Computed values

| Formula | Symmetry | Case | measured | Functional | Remark | Calculated E$_{gap}$ [eV] |
|---|---|---|---|---|---|---|
| Hf$_4$TiGeSi$_2$O$_{16}$ | P$\bar{4}$m2 | - | - | PBE | - | 4.21 |
| SnSi7C8 | P3m1 | +1.2% biaxial strain in the (0001) plane | - | HSEsol | - | 1.76 |
| Zn4S3O | Cm | +2.4% biaxial strain in the (010) plane | - | GW (G0W0@PBE) | - | 1.51 |
| Zn$_2$SSe | P3m1 | +2% uniaxial strain along [11-20], other dimensions held | - | HSE06@PBE | - | 2.28 |
| MgZnCl4 | C2/m | +0.8% biaxial strain in the (100) plane | - | r²SCAN+D4 | - | 5.04 |
| Ni$_3$SO$_6$ | R3 | +0.75% biaxial strain in the (0001) plane | - | PBE | not the ground state | 0.50 |
| Ga3AlP2As2 | Amm2 | +1.2% uniaxial strain along [010] | - | HSE06@PBE | - | 1.72 |
| WMoS$_4$ (tungsten molybdenum sulfide) | P$\bar{6}$m2 | -1.2% biaxial strain in the (0001) plane | unstrained WMoS4 (alloy, P63/mmc): band gap 1.4 eV (photoluminescence at ambient conditions) | HSE06@PBE | - | 1.31 |
| LiZnF$_3$ (lithium zinc fluoride) | Cmcm | at 4 GPa | - | PBEsol+D3(BJ) | - | 4.87 |
| Nb-Al compound NbAl | P$\bar{6}$m2 | - | - | r2SCAN | - | 0.00 |
| Co-Ag compound CoAg | R$\bar{3}$m | - | - | PBE | - | 0.00 |
| Sn$_3$CdMgSe$_5$ (tin cadmium magnesium selenide) | Cm | - | - | HSE06@PBE | - | 0.74 |